r²SCANh run on cubic gallium nitride finished: a-axis lattice constant = 4.486 Å; vs measured: a = 4.5 Å (zincblende, 298 K)
r²SCAN+rVV10 run on LiGaO2 (Pna21) finished: a-axis lattice constant = 5.379 Å, length of lattice vector b = 6.324 Å, c lattice constant = 4.986 Å; vs measured: a = 5.406, b = 6.38, c = 5.013 Å (beta, orthorhombic, Pna2_1 setting, X-ray powder diffraction, on the paper's own axes)
r²SCAN+D4 run on wurtzite MgTe (P63mc) finished: a-axis lattice constant = 4.561 Å, c lattice constant = 7.427 Å; vs measured: a = 4.52, c = 7.33 Å (wurtzite)
LAK run on SrHI3O9 (P21/c) finished: a-axis lattice constant = 7.153 Å, length of lattice vector b = 16.143 Å, c lattice constant = 7.463 Å, angle between the a and c axes = 92.76 deg
PBE0 run on VPbO3Cl (Pnma) finished: a-axis lattice constant = 10.481 Å, length of lattice vector b = 5.261 Å, c lattice constant = 7.412 Å; vs measured: a = 10.03, b = 5.273, c = 7.173 Å (295 K, powder X-ray diffraction, on the paper's own axes)
optB88-vdW run on Ag8SiS6 (Pna21) (remark: it relaxed far from the starting structure) finished: a-axis lattice constant = 15.180 Å, length of lattice vector b = 7.488 Å, c lattice constant = 10.609 Å; vs measured: a = 15.024, b = 7.428, c = 10.533 Å (diffraction, on the paper's own axes)
r²SCANh run on Ni3TeO6 (R3) finished: a-axis lattice constant = 5.091 Å, c lattice constant = 13.743 Å; vs measured: a = 5.109, c = 13.767 Å (292 K, diffraction)
DFT (r2SCAN) run on gadolinium aluminate perovskite (Pnma) finished: a-axis lattice constant = 5.305 Å, length of lattice vector b = 7.441 Å, c lattice constant = 5.245 Å; vs measured: a = 5.305, b = 7.449, c = 5.254 Å (295 K, diffraction, on the paper's own axes)
r²SCANh run on Cs2In2Te6O16 (P-1) finished: a-axis lattice constant = 5.821 Å, length of lattice vector b = 7.840 Å, c lattice constant = 11.330 Å, angle between the b and c axes = 79.20 deg, angle between the a and c axes = 89.47 deg, unit-cell parameter γ = 70.24 deg
PBE+D3 run on CaC2 (I4/mmm) finished: a-axis lattice constant = 3.837 Å, c lattice constant = 6.353 Å; vs measured: a = 3.88 Å
DFT (r2SCAN) run on MnP-type platinum silicide finished: a-axis lattice constant = 5.616 Å, length of lattice vector b = 3.610 Å, c lattice constant = 5.950 Å; vs measured: a = 5.595, b = 3.603, c = 5.932 Å (diffraction, on the paper's own axes)
PBE0 run on calcium iodide (CaI2) (P-3m1) finished: a-axis lattice constant = 4.535 Å, c lattice constant = 7.710 Å; vs measured: a = 4.48 Å (CdI2 type)
LAK run on trirutile zinc antimonate finished: a-axis lattice constant = 4.717 Å, c lattice constant = 9.377 Å; vs measured: a = 4.67, c = 9.24 Å (ordoñezite)
DFT-PBEsol run on Ba(IO3)2·H2O (C2/c) finished: a-axis lattice constant = 13.140 Å, length of lattice vector b = 7.952 Å, c lattice constant = 8.928 Å, angle between the a and c axes = 131.48 deg; vs measured: b = 7.981 Å (single crystal, 295 K, single-crystal X-ray diffraction, on the paper's own axes)
BLYP run on CdCl2 (R-3m) (remark: it relaxed far from the starting structure) finished: a-axis lattice constant = 3.994 Å, c lattice constant = 31.909 Å; vs measured: a = 3.854, c = 17.46 Å (hexagonal)
SCAN run on tetragonal thallium monoselenide finished: a-axis lattice constant = 8.106 Å, c lattice constant = 7.049 Å; vs measured: a = 8.02, c = 7 Å (TlSe type, normal conditions)
r²SCAN+D4 run on barium manganese arsenide (BaMn2As2) (I4/mmm) finished: a-axis lattice constant = 4.145 Å, c lattice constant = 13.423 Å; vs measured: a = 4.169, c = 13.473 Å (tetragonal ThCr2Si2-type, single crystal, 293 K, single-crystal x-ray diffraction)
OFR2 run on B2 AuEr finished: a-axis lattice constant = 3.512 Å; vs measured: a = 3.527 Å (diffraction)
DFT (r2SCAN) run on tetragonal LaOCl (P4/nmm) finished: a-axis lattice constant = 4.116 Å, c lattice constant = 6.945 Å; vs measured: a = 4.119, c = 6.883 Å (298 K)
r²SCAN0 run on inverse spinel magnesium ferrite (Imma) finished: a-axis lattice constant = 5.890 Å, length of lattice vector b = 5.884 Å, c lattice constant = 8.314 Å
HSE06+D3 run on orthorhombic lanthanum ferrite (Pnma) finished: a-axis lattice constant = 5.530 Å, length of lattice vector b = 7.784 Å, c lattice constant = 5.499 Å; vs measured: a = 3.931 Å (perovskite, pseudo-cubic cell parameter, on the paper's own axes)
DFT (LDA) run on cadmium silicon phosphide (CdSiP2) (I-42d) finished: a-axis lattice constant = 5.587 Å, c lattice constant = 10.457 Å; vs measured: a = 5.678 Å
DFT (LDA) run on olivine-type cadmium orthogermanate finished: a-axis lattice constant = 11.013 Å, length of lattice vector b = 6.489 Å, c lattice constant = 5.160 Å; vs measured: a = 11.12, b = 6.57, c = 5.19 Å (diffraction, on the paper's own axes)
revTPSS run on CoPt3 (Pm-3m) finished: a-axis lattice constant = 3.840 Å; vs measured: a = 3.831 Å (ordered Cu3Au type)